According to PBE+U, Sr₃Mo₂CoO₉ [Cmcm] has a largest local magnetic moment (spin contribution) of 2.700 μB.

According to LDA, PbBiFeTiO₆ [Imm2] (ε_biax = +3% in the (001) plane) has a largest local magnetic moment (spin contribution) of 4.027 μB.

According to PBEsol, Li₇Mn₄CoO₁₂ [C2] ((001) biaxial strain, ε∥ = +2%, ε⊥ = 0) (remark: not the ground state) has a largest local magnetic moment (spin contribution) of 3.510 μB, an elastic strain energy of 6.337 meV per atom and an average in-plane stress (tensile positive) of 6.484 GPa.

At the r²SCAN level, MnZnSe2 [R3m] (remark: not the ground state) shows a largest local magnetic moment (spin contribution) of 4.349 μB.

According to PBE, CePb₂TaO₆ [R3] (remark: doubtful) has a largest local magnetic moment (spin contribution) of 0.862 μB.

According to PBE, MnBr₂ [C2/m] (under +1.5% shear between [010] and [001]) has a largest local magnetic moment (spin contribution) of 4.287 μB. As measured, unstrained MnBr2 (trigonal, P-3m1) has an ordered moment of 5 μB (for Mn, 1.35 K).

According to PBE, rhombohedral BiFeO3 [R3c] has a largest local magnetic moment (spin contribution) of 3.701 μB. As measured, it has an ordered moment of 3.9 μB (for Fe, give or take 0.2, including the spin that spreads onto neighbouring oxygen, at 5 K, by inelastic neutron scattering, on a single crystal).

According to r²SCAN, Sr₄Fe₆SbO₁₂ [Fmm2] has a largest local magnetic moment (spin contribution) of 3.960 μB.

At the r²SCAN level, K₂LaV₂O₇ [P2₁/m] shows a largest local magnetic moment (spin contribution) of 0.890 μB.

According to PBE+U, MgCoO₂ [R3m] (remark: not the ground state) has a largest local magnetic moment (spin contribution) of 2.472 μB.

At the LDA (VWN) level, 1T-VCl₂ [P3̄m1] (remark: not the ground state) shows a largest local magnetic moment (spin contribution) of 2.562 μB.

At the PBE level, NaTiSi₂O₆ [C2/c] ([100] axis strained uniaxially by +1.5%) shows a largest local magnetic moment (spin contribution) of 0.836 μB, an elastic strain energy of 1.064 meV per atom and a uniaxial stress (+ tensile, − compressive) of 2.244 GPa.